{"formula": "Hf2ZrTiO8", "sg": "Pmm2", "case": "at 4.5 GPa", "xc": "PET-OMAD-S+D3(BJ) (machine-learned potential)", "volume [Å³ per atom]": 10.2}
{"formula": "ordered In0.5Ga0.5As", "sg": "P3m1", "xc": "PET-MAD-S 1.6 (machine-learned potential)", "elastic constant C44 [GPa]": 26.88, "Poisson's ratio (Hill average)": 0.270, "Vickers hardness (empirical estimate) [GPa]": 4.780, "longitudinal speed of sound in a polycrystal [km/s]": 4.306, "transverse speed of sound in a polycrystal [km/s]": 2.419, "elastic Debye temperature [K]": 271.7}
{"formula": "SbInSe2Te", "sg": "R3m", "xc": "vdW-DF-C09", "computed smallest direct gap [eV]": 0.321}
{"formula": "Ag3CdNiSe4", "sg": "P-43m", "xc": "PBE", "lattice constant a [Å]": 6.114, "density [g/cm³]": 5.888, "mean distance to the nearest neighbour [Å]": 2.566}
{"formula": "1T-TaSe2", "sg": "P-3m1", "case": "under biaxial strain of -2% in the (0001) plane", "xc": "LDA", "density of states within about 0.2 eV of the Fermi level [states/eV per atom]": 0.445, "mean Fermi velocity [10⁵ m/s]": 6.427, "energy relative to the unstrained cell [meV/atom]": 9.795, "mean in-plane stress, positive in tension [GPa]": -3.937}
{"formula": "cuprostibite (Cu2Sb)", "xc": "PBEsol", "computed band gap [eV]": 0.00, "observed": "band gap = 0 eV (a metal, no gap)"}
{"formula": "BiSbSeTe2", "case": "nanosheet, isotropic in-plane strain of +4%", "xc": "LDA", "remark": "doubtful", "ionization energy [eV]": 5.70}
{"formula": "Co2FeAl", "sg": "Cmmm", "xc": "PBE+D2", "remark": "doubtful", "density of states within about 0.2 eV of the Fermi level [states/eV per atom]": 0.312, "spin polarisation near the Fermi level [%]": 33.33}
{"formula": "BaSrHf2O6", "sg": "P4/mmm", "case": "+2% strain applied along the [110] axis", "xc": "LDA", "remark": "doubtful: the cells may differ in a second way, such as a distortion that only some of them made, so their differences needn't come from the stated change", "hole mass (harmonic mean over directions) [m_e]": 1.242}
{"formula": "Sr2TiRuO6", "sg": "I4/m", "case": "-0.8% biaxial strain in the (001) plane", "xc": "PBEsol", "remark": "doubtful: the run may have ended in a false, metastable or unconverged electronic or spin state", "magnetic moment [μB per atom]": 0.00}
{"formula": "AlB5N5P", "sg": "P3m1", "case": "at 4 GPa", "xc": "PBE+D3(BJ)", "volume [Å³ per atom]": 9.1}
{"formula": "4H-Cu", "sg": "P6_3/mmc", "case": "+0.5% strain applied along the [11-20] axis", "xc": "PET-OMat-S (machine-learned potential)", "remark": "without LO-TO splitting", "highest zone-center phonon [cm⁻¹]": 246}
{"formula": "Li2TaNbO6", "sg": "R-3", "case": "+1.5% strain applied along the [1-100] axis", "xc": "r²SCAN", "computed band gap [eV]": 3.18}
{"formula": "GeSn2C3", "sg": "C2/m", "xc": "PET-OMAD-S (machine-learned potential)", "formation energy [eV per atom]": 0.88}
{"formula": "Li3AuB4C4", "sg": "P2/m", "xc": "PBE", "formation energy [eV per atom]": -0.16}
{"formula": "NaBr", "sg": "Fm-3m", "case": "lattice parameters set to AgBr values", "xc": "LDA", "electron effective mass [electron masses]": 0.29}
{"formula": "LiCdP", "sg": "F-43m", "case": "on the lattice of LiZnP", "xc": "PBEsol", "mean distance to the nearest neighbour [Å]": 2.457, "mean distance from the Cd site to its 4 nearest neighbours [Å]": 2.457}
{"formula": "ordered In0.5Al0.5Sb", "sg": "P-4m2", "case": "P = 2 GPa", "xc": "MACE-MPA-0+D3(BJ) (machine-learned potential)", "lowest optical phonon at the zone centre (negative if imaginary) [cm⁻¹]": 45.72}
{"formula": "vacancy-ordered double perovskite Cs2SnCl6", "xc": "PET-MAD-S 1.6 (machine-learned potential)", "remark": "without LO-TO splitting", "highest zone-center phonon [cm⁻¹]": 293, "observed": "highest zone-centre phonon = 308 cm⁻¹ (vacancy-ordered double perovskite, powder, Raman spectroscopy)"}
{"formula": "Mg2SiGeN4", "sg": "Pc", "case": "-0.75% biaxial strain in the (010) plane", "xc": "MACE-MPA-0 (machine-learned potential)", "energy relative to the unstrained cell [meV/atom]": 1.283, "mean in-plane stress, positive in tension [GPa]": -2.397}
{"formula": "ordered PdGe0.5Si0.5", "sg": "P4mm", "case": "strained +0.75% in shear between [110] and [001]", "xc": "SevenNet-0 (machine-learned potential)", "energy relative to the unstrained cell [meV/atom]": -0.018, "shear stress [GPa]": 0.032}
{"formula": "Cd6S2Se3Te", "sg": "P31m", "case": "+2.4% strain applied along the [0001] axis", "xc": "MACE-MPA-0 (machine-learned potential)", "volume [Å³ per atom]": 30.1}
{"formula": "HfTiSi2O8", "sg": "I-4m2", "case": "lattice parameters set to HfZrSi2O8 values", "xc": "PBE", "static dielectric constant": 25.8}
{"formula": "Ti4AlSiC2", "sg": "Pm", "case": "P = 10 GPa", "xc": "PBEsol", "density of states within about 0.2 eV of the Fermi level [states/eV per atom]": 0.409}